ordered W<sub>0.25</sub>Mo<sub>0.75</sub>O<sub>3</sub> (Pm, monoclinic), +1% [100] uniaxial strain by rVV10 → lattice constant a 3.946 Å, lattice constant b 3.724 Å, lattice constant c 14.09 Å, density 5.322 g/cm³, mean distance to the nearest neighbour 1.783 Å, shortest distance from O to its first shell of neighbours 1.689 Å
β′-TaRu by PBE → lattice constant a 3.056 Å, lattice constant c 3.425 Å, density 14.64 g/cm³, mean distance to the nearest neighbour 2.757 Å, shortest distance from Ru to its first shell of neighbours 2.757 Å, longest distance from Ru to its first shell of neighbours 3.425 Å [observed: a = 3.155, c = 3.206 Å (diffraction), density 14.83 g/cm³ (L1_0)]
CuIn<sub>2</sub>Se<sub>3</sub>Br (P1, triclinic), +1% [100] uniaxial strain by PBE → lattice constant a 5.924 Å, lattice constant b 5.955 Å, lattice constant c 7.127 Å, density 4.896 g/cm³, mean distance to the nearest neighbour 2.500 Å, shortest distance from Br to its first shell of neighbours 2.745 Å
Mo<sub>2</sub>Mn<sub>4</sub>Fe<sub>11</sub>C<sub>5</sub> (C2/m, monoclinic) by PBE → lattice constant a 10.55 Å, lattice constant b 7.537 Å, lattice constant c 6.441 Å, β of the conventional cell 119.9 °
CrMoN<sub>2</sub> (Cm, monoclinic) by PBEsol → lattice constant a 3.879 Å, lattice constant b 3.878 Å, lattice constant c 5.806 Å, density 7.089 g/cm³, mean distance to the nearest neighbour 1.998 Å, β of the conventional cell 109.3 °
ordered In<sub>0.75</sub>Ga<sub>0.25</sub>N (Cm, monoclinic), biaxial ε<sub>∥</sub> = -1.2%, (001) plane by PBE → lattice constant a 12.67 Å, lattice constant b 3.443 Å, lattice constant c 6.081 Å, density 6.627 g/cm³, mean distance to the nearest neighbour 2.065 Å, shortest distance from In to its first shell of neighbours 2.128 Å
La<sub>2</sub>Ru<sub>6</sub>InSi<sub>3</sub> (Pmm2, orthorhombic), -3% [001] uniaxial strain by PBEsol → lattice constant a 3.764 Å, lattice constant b 5.632 Å, lattice constant c 9.725 Å, density 8.727 g/cm³, mean distance to the nearest neighbour 2.569 Å, shortest distance from La to its first shell of neighbours 3.079 Å
B<sub>2</sub>NP (P-6m2, hexagonal), under 6 GPa pressure by r²SCAN+rVV10 → lattice constant a 2.886 Å, lattice constant c 6.398 Å, density 2.396 g/cm³, mean distance to the nearest neighbour 1.667 Å, shortest distance from N to its first shell of neighbours 1.667 Å, longest distance from N to its first shell of neighbours 1.667 Å
PtNiGeSi (Pm, monoclinic), biaxial ε<sub>∥</sub> = -1%, (010) plane by PBE → lattice constant a 5.419 Å, lattice constant b 3.598 Å, lattice constant c 5.938 Å, density 10.17 g/cm³, mean distance to the nearest neighbour 2.378 Å, shortest distance from Pt to its first shell of neighbours 2.432 Å
InGaAl2N4 (Cm), -0.8% biaxial strain in the (001) plane by PBE → lattice constant a 11.85 Å, lattice constant b 3.226 Å, lattice constant c 5.672 Å, density 5.074 g/cm³, mean distance to the nearest neighbour 1.938 Å, shortest distance from Al to its first shell of neighbours 1.876 Å
MnVP2O8 (P21/m) by PBE+U → lattice constant a 4.947 Å, lattice constant b 6.035 Å, lattice constant c 10.05 Å, β of the conventional cell 90.80 °
TiW<sub>2</sub>NbO<sub>8</sub> (P2/m, monoclinic), biaxial ε<sub>∥</sub> = +2%, (010) plane by PBEsol → lattice constant a 4.967 Å, lattice constant b 2.755 Å, lattice constant c 9.930 Å, density 7.780 g/cm³, mean distance to the nearest neighbour 1.995 Å, shortest distance from Ti to its first shell of neighbours 1.974 Å
GdNiGe<sub>3</sub> (P2/m, monoclinic) by PBE+U → lattice constant a 4.133 Å, lattice constant b 4.124 Å, lattice constant c 11.07 Å, β of the conventional cell 100.7 °
LaAu (Cmcm, orthorhombic), biaxial ε<sub>∥</sub> = -1%, (001) plane by r2SCAN → lattice constant a 3.947 Å, lattice constant b 11.43 Å, lattice constant c 4.877 Å, density 10.14 g/cm³, mean distance to the nearest neighbour 3.163 Å, shortest distance from La to its first shell of neighbours 3.172 Å [observed: LaAu (Cmcm): a = 3.95, b = 11.2, c = 4.78 Å (on the paper's own axes)]
Lu<sub>8</sub>CoGa<sub>3</sub> (P6<sub>3</sub>mc, hexagonal) by PBE → lattice constant a 9.790 Å, lattice constant c 6.774 Å
HfZrSe3Te (P3m1), +0.5% biaxial strain in the (0001) plane by r²SCAN+D3(BJ) → lattice constant a 3.834 Å, lattice constant c 12.65 Å, density 6.540 g/cm³, mean distance to the nearest neighbour 2.715 Å, shortest distance from Se to its first shell of neighbours 2.655 Å, longest distance from Se to its first shell of neighbours 2.701 Å